Compound; Space group; Case; Functional; Remark; Result; observed
RbKCd2F6 (rubidium potassium cadmium fluoride); Fm-3m; -; vdW-DF2; -; average volume per atom 18.5 Å³ per atom; -
LaYO3 (lanthanum yttrium oxide); P3m1; +1.2% equibiaxial strain in (0001); PBE; -; average volume per atom 15.4 Å³ per atom; -
Ti3VB4 (titanium vanadium boride); Pm; +1% equibiaxial strain in (001); PET-MAD-S 1.6 (machine-learned potential); -; average volume per atom 10.4 Å³ per atom; -
ScSbGe2Te2; P4mm; -; PW91; -; DOS near EF (about ±0.2 eV) 0.485 states/eV per atom; -
VCrN2 (vanadium chromium nitride); P4/mmm; -; PBEsol; doubtful; "DOS near EF (about ±0.2 eV) 0.632 states/eV per atom; ⟨vF⟩ 3.697 10⁵ m/s; spin polarization near the Fermi level -26.60 %; largest local spin magnetic moment μ_spin 2.110 Bohr magnetons"; -
Cu2ScGaO4 (copper scandium gallium oxide); P-3m1; pressure: 3 GPa; PBEsol; -; "unit-cell edge length a 3.065 Å; lattice constant c 11.37 Å; ρ 5.491 g/cm3; average nearest-neighbor distance 1.875 Å; mean bond length between the Sc site and its 6 nearest neighbours 2.067 Å"; -
TiMoB3 (titanium molybdenum boride); Cmcm; -; PBEsol; -; DOS near EF (about ±0.2 eV) 0.399 states/eV per atom; -
ScVI6 (scandium vanadium iodide); P-31m; -; r2SCAN; -; "DOS near EF (about ±0.2 eV) 0.699 states/eV per atom; spin polarization near the Fermi level 98.08 %; largest local spin magnetic moment μ_spin 2.002 Bohr magnetons"; -
Co4AgPdSn2; R3m; -; PET-OMat-S (machine-learned potential); without LO-TO splitting; top zone-centre optical mode 198 cm^-1; -
Mg2Co3O5 (magnesium cobalt oxide); Imm2; -; rigid-ion Morse (force field); -; lowest ω_opt(Γ) (< 0 if imaginary) 75.11 cm^-1; -
FePtNi6; P4/mmm; -; PBEsol; -; "unit-cell edge length a 3.556 Å; lattice constant c 7.077 Å; ρ 11.19 g/cm3; average nearest-neighbor distance 2.471 Å"; -
TiMo2ReSe8 (titanium molybdenum rhenium selenide); P-6m2; -; r2SCAN; doubtful: it includes the strain energy of another functional's geometry; ΔEf -0.69 eV/atom; -
SnSiGe2; I-42d; -3% biaxial strain in the (001) plane; PBEsol; without LO-TO splitting; top zone-centre optical mode 411 cm^-1; -
Pr2NiTiO6; Fm-3m; at 4 GPa; PBEsol; -; total magnetic moment per atom 0.44 μB/atom; -
SnGe (tin germanide); R3m; -; GFN1-xTB (tight binding); -; average volume per atom 28.5 Å³ per atom; -
PbHf3Se8; Cmmm; -; r2SCAN; -; DOS near EF (about ±0.4 eV) 0.394 states/eV per atom; -
In5BN6; P31m; -; PET-OMat-S+D3(BJ) (machine-learned potential); -; average volume per atom 13.6 Å³ per atom; -
SnGa4Se7 (tin gallium selenide); Pc; uniaxial strain ∥ [001]: -0.5%; r2SCAN; -; average volume per atom 27.0 Å³ per atom; unstrained SnGa4Se7 (Pc): volume 26.25 Å³/atom (293 K, diffraction)
O8Si3Zr; C2; pressure: 9 GPa; PBEsol; doubtful; harmonic average of the effective mass of holes over crystal directions 1.512 mₑ; -
Si2C; P3m1; at 4 GPa; r2SCAN; -; calculated energy band gap 0.00 eV; -
NiAs-type chromium monotelluride; P6_3/mmc; -; PBE; not the ground state; total magnetic moment per atom 0.00 μB/atom; saturation moment per atom 1.2 μB (hexagonal pyrrhotite structure, 0 K)
Se (selenium); C2/m; -; LDA; -; energy relative to the P3121 phase 76.41 meV atom⁻¹; -
BiTeCl (bismuth telluride chloride); P6_3mc; +2% equibiaxial strain in (0001); revPBE+D3(BJ); -; lowest ω_opt(Γ) (< 0 if imaginary) 25.54 cm^-1; -
ScAl3O6 (scandium aluminum oxide); Cm; -; PBE; -; harmonic average of the effective mass of holes over crystal directions 3.947 mₑ; -
TiRu3O8 (titanium ruthenium oxide); P2/m; -; SevenNet-l3i5 (machine-learned potential); -; "Hill shear modulus 73.52 GPa; isotropic Young's modulus in the Voigt–Reuss–Hill (VRH) scheme 199.7 GPa"; -
Ti2IrNiSi2 (titanium iridium nickel silicide); P2_1/m; uniaxial strain ∥ [001]: -0.75%; r2SCAN; -; calculated energy band gap 0.00 eV; -
Ti (titanium); Im-3m; pressure: 1.5 GPa; PBEsol; -; "DOS near EF (about ±0.2 eV) 2.127 states/eV per atom; ⟨vF⟩ 3.141 10⁵ m/s"; -
CuAgCl2 (copper silver chloride); P4/mmm; -; MACE-MPA-0+D3(BJ) (machine-learned potential); without LO-TO splitting; top zone-centre optical mode 237 cm^-1; -
rock-salt barium monoxide; Fm-3m; -; GW (G0W0 from PBEsol); -; calculated energy band gap 3.17 eV; band gap 3.8 eV (cubic, 300 K)
ZrSnS4; -; sheet, +0.5% biaxial strain in its plane; HSE06@PBE; -; conduction band minimum below the vacuum level 6.09 eV; -
CuSO3; P21/m; -; PBE+D3(BJ); doubtful; harmonic average of the effective mass of holes over crystal directions 0.748 mₑ; -
HfZrSn4S12 (hafnium zirconium tin sulfide); -; two-dimensional (2D) nanosheet, uniaxial strain of +4% parallel to the shortest primitive vector, no Poisson relaxation; PBE; -; "average nearest-neighbor distance 2.598 Å; vertical distance between the top and bottom atoms 2.908 Å; shortest Hf nearest-neighbour distance 2.589 Å; maximum distance from Hf to its first-shell neighbors 2.591 Å"; -